First-principles data

Q: What does r²SCAN give for the (110) surface plane of rutile TiO₂?
A: The ionisation energy is 7.70 eV.
Experimentally, it has an ionisation energy of 8 eV ((110) face).

Task: estimate the r²SCAN result for the (0001) surface plane of Co₅Ba₅O₁₄ (#164).
Answer: ionisation energy 4.57 eV

Q: What does r²SCAN give for the (110) surface plane of GaLa₃O₆ (#36)?
A: The ionisation energy is 4.96 eV.

Q: What does r²SCAN give for the (111) surface plane of SnIn₄S₄ (#205)?
A: The ionisation energy is 5.76 eV.

Q: What does r²SCAN give for the (110) surface plane of Au₃Sm₃Sb₄ (#220) (remark: 4f levels left out)?
A: The ionisation energy is 4.65 eV.

Task: estimate the r²SCAN result for the (110) surface plane of Bi₂O₃ (#56).
Answer: ionisation energy 5.29 eV

Q: What does r²SCAN give for the (100) surface plane of PdSe (#135)?
A: The ionisation energy is 5.60 eV.

Task: estimate the r2SCAN+rVV10 result for the (112̄0) surface plane of AlZnSbS (#160).
Answer: ionisation energy 5.05 eV

Q: What does r²SCAN give for the (011) surface plane of ScCuSrTe₃ (#63)?
A: The ionisation energy is 4.80 eV.

Task: estimate the r2SCAN+rVV10 result for the (110) surface of AgHg2BS4 (Pmn21).
Answer: ionisation energy 5.67 eV

Q: What does r²SCAN give for the (011) surface of BaSnS3 (Pnma)?
A: The ionisation energy is 5.63 eV.

Q: What does r2SCAN+rVV10 give for the (102) surface plane of Cd₃HgTe₄ (#121)?
A: The ionisation energy is 5.39 eV.